DFT results

BaCaGe (Pnma), (101) facet | DFT-r2SCAN | ionisation energy 2.33 eV
BeCaO2 (I-42d), (110) facet | DFT-r2SCAN | ionisation energy 4.70 eV
Ba2O3Pb (P21/c), (100) facet | DFT-r2SCAN | ionisation energy 3.35 eV
half-Heusler LiMgSb, (110) facet | r2SCAN+rVV10 | ionisation energy 4.63 eV
γ-N5P3, (100) facet | DFT-r2SCAN | ionisation energy 7.75 eV
BiScSe3 (P21/m), (10-1) facet | r2SCAN+rVV10 | ionisation energy 5.74 eV
AlAs2K2Na (Ibam), (010) facet | DFT-r2SCAN | ionisation energy 2.03 eV
SrIn2I8 (I422), (001) surface | r2SCAN+rVV10 | ionisation energy 6.47 eV
LiNaO6V2 (C2/c), (110) facet | DFT-r2SCAN | ionisation energy 7.21 eV
Ca2FeAlO5 (Ima2), (010) surface | DFT-r2SCAN | ionisation energy 5.29 eV
Li2S (P63/mmc), (10-10) facet | DFT-r2SCAN | ionisation energy 4.03 eV
cubic SZn, (110) facet | r2SCAN+rVV10 | ionisation energy 6.31 eV [lab value: ionisation energy = 7.5 eV ((110) face, photoemission)]